Zn6MgSe5Te2 in R3m, No. 160 was studied in vdW-DF-cx, where its mean atomic volume equals 25.7 A^3/atom.

In4ZnCdO8 in R3m, No. 160 (+1.6% biaxial strain in the (0001) plane) was studied in HSE06 hybrid DFT, where its mean atomic volume equals 13.5 A^3/atom.

GaCuCaSr in R3m, No. 160 was studied in r2SCAN meta-GGA, where its mean atomic volume equals 30.8 A^3/atom.

Within BEEF-vdW, Nb3TaC2N2 in P3m1, No. 156 is found to have a mean atomic volume of 11.3 A^3/atom.

Within DFT (PBEsol), Zn2Ni3CoSc6 in I4mm, No. 107 (+1.6% biaxial strain in the (001) plane) is found to have a mean atomic volume of 16.3 A^3/atom.

Ga4Al3PAs6 in R3m (-3% uniaxial strain along [0001]) was studied in SevenNet-0 (machine-learned potential), where its mean atomic volume equals 22.9 A^3/atom.

ordered Hf0.5Zr0.5B in Amm2, No. 38 was studied in MACE-MPA-0 (machine-learned potential), where its mean atomic volume equals 13.1 A^3/atom.

Ca4Mg2SbAsBi2 in Cm, No. 8 was studied in DFT (PBEsol), where its mean atomic volume equals 28.2 A^3/atom.

As measured, unstrained MoMgN2 (P63/mmc) has a volume of 9.68 Å³/atom (298 K, diffraction). Within r2SCAN+D3(BJ), MoMgN2 in P63/mmc, No. 194 (+3% biaxial strain in the (10-10) plane) is found to have a mean atomic volume of 10.0 A^3/atom.

InGa6P7 in R3m (at 2 GPa) was studied in PET-OMAD-S (machine-learned potential), where its mean atomic volume equals 20.3 A^3/atom.

Within r2SCAN meta-GGA, Ba2Cu3Se5 in Cmmm is found to have a mean atomic volume of 27.3 A^3/atom.

Measurements on unstrained ZnTe (P63mc) find a volume of 27.59 Å³/atom (diffraction). wurtzite ZnTe in P63mc, No. 186 (+4.5% uniaxial strain along [0001]) was studied in DFT-LDA, where its mean atomic volume equals 27.3 A^3/atom.